Volume: theory against experiment

C7H7BrO2 (P21): calculated: r²SCAN+rVV10 10.19 Å³/atom | lab: 10.61 Å³/atom (100 K, diffraction)
C3H10N2O3 (P21/c): calculated: r²SCAN+rVV10 7.42 Å³/atom | lab: 7.91 Å³/atom (293 K, diffraction)
C5H6BrClN4 (C2/c): calculated: r²SCAN+rVV10 10.85 Å³/atom | lab: 11.18 Å³/atom (120 K, diffraction)
Li2PdO2 (Immm): calculated: DFT-r2SCAN 10.3 Å³/atom; DFT-PBEsol 10.24 Å³/atom; DFT-PBE 10.63 Å³/atom | lab: 10.41 Å³/atom (diffraction)